{"compound": "Y11NbF36", "space_group": "P1, #1", "method": "DFT (r2SCAN)", "remark": "the magnetic order is undecided", "net moment [μB per atom]": 0.0}
{"compound": "PbCu2HgTeSe3", "space_group": "Cm, #8", "method": "hybrid DFT (HSE06)", "theoretical band gap [eV]": 0.0}
{"compound": "AcZn", "space_group": "Pm-3m, #221", "system": "(110) surface plane", "method": "RPBE", "remark": "on (110), next to Ac and Zn, at a higher saddle than the lowest, with the bond at 1.29 Å", "transition-state energy for splitting N2 in RPBE [eV]": 0.824}
{"compound": "Rb2CaCl4", "space_group": "I4/mmm, #139", "method": "TDDFT on the F centre (PBE0, in an embedded cluster)", "mean energy of the F centre's absorption band by TDDFT [eV]": 2.28, "photon energy of the lowest part of the F centre's band by TDDFT [eV]": 2.159, "splitting of the F centre's band by TDDFT [eV]": 0.36}
{"compound": "β-LuBO3", "method": "hybrid DFT (HSE06)", "least vertical distance from the electrons' band to the next, near its edge, in HSE06, up to 5 eV [eV]": 1.32}
{"compound": "CeAgZnAs2", "space_group": "P3m1, #156", "method": "r2SCAN+rVV10", "theoretical least direct gap [eV]": 0.55}
{"compound": "stannite-type Cu2HgGeS4", "method": "r2SCAN+rVV10", "elongation of the equilibrium shape": 1, "flatness of the equilibrium shape": 1.29, "mean surface energy of the equilibrium shape [J/m²]": 0.599, "formation energy of a 5 nm particle [eV per atom]": -0.281}
{"compound": "NiTe7Se8O32", "space_group": "P1, #1", "method": "DFT (r2SCAN)", "volume [Å³ per atom]": 15}
{"compound": "Ho2Ni3Ir", "space_group": "R-3m, #166", "system": "neutral v_Ni defect, at the Ni-rich extreme", "method": "DFT (r2SCAN)", "defect formation energy [eV]": 2.0}
{"compound": "SmRhBi", "space_group": "Pnma", "method": "DFT (r2SCAN)", "energy of formation [eV per atom]": -0.8}
{"compound": "Co2AsTe2", "space_group": "P6_3/mmc, #194", "method": "DFT-PBEsol", "net moment [μB per atom]": 0.0}
{"compound": "Mg2InSbN4", "space_group": "Pmn2_1, #31", "method": "G0W0@r2SCAN (with r2SCAN's spin-orbit coupling added)", "theoretical excess of the least direct gap over the band gap by G0W0 with spin-orbit coupling [eV]": 0.00}
{"compound": "La4CoSi5O18", "space_group": "Pm, #6", "method": "DFT (r2SCAN)", "remark": "the magnetic order is undecided", "largest atomic moment [μB]": 2.98, "magnetisation [T]": 0.14, "lead of parallel spins over the best other order [meV per magnetic atom]": -1}
{"compound": "DyAl2Si2", "space_group": "P-3m1, #164", "method": "DFT (r2SCAN)", "remark": "4f moments left out", "net moment [μB per atom]": 0.0}
{"compound": "ScHf2N3", "space_group": "P-3m1, #164", "method": "DFT-PBEsol", "net moment [μB per atom]": 0.0}
{"compound": "CaV2O6", "space_group": "C2/m, #12", "method": "DFT (r2SCAN)", "electronic permittivity by r2SCAN": 3.74}
{"compound": "Sc3C2", "space_group": "R-3m", "system": "(0001) surface", "method": "r2SCAN+rVV10", "work function [eV]": 3.9}
{"compound": "MnPt7Ge2", "space_group": "I4/mmm, #139", "method": "DFT (r2SCAN)", "bulk modulus [GPa]": 207}
{"compound": "Sc6Sb5Te", "space_group": "C2/m, #12", "system": "Be_i defect", "method": "r2SCAN+rVV10", "volume that one added Be atom takes up [Å³]": 5.7, "change of the cell's net moment with one Be atom added [μB]": 0.00}
{"compound": "Hf5Ir3", "space_group": "P63/mcm", "method": "DFT (r2SCAN)", "volume [Å³ per atom]": 19}
{"compound": "K2ZrO3", "space_group": "Pnma, #62", "method": "r2SCAN+rVV10", "net moment [μB per atom]": 0.0}
{"compound": "rhombohedral Sb2Se3", "system": "(0001) surface plane", "experimental value": "Sb2Se3 (orthorhombic, Pbnm setting, Pnma): ionisation energy 5.13 eV ((100) face, XPS valence band edge and secondary electron cut-off)", "method": "r2SCAN+rVV10", "ionization potential [eV]": 5.4}
{"compound": "CNSF5", "space_group": "Pnma, #62", "method": "DD-RSH-CAM", "theoretical excess of the least direct gap over the band gap by DD-RSH-CAM [eV]": 0.00}
{"compound": "cubic spinel CdV2O4", "method": "DFT (r2SCAN)", "theoretical least direct gap [eV]": 0.72}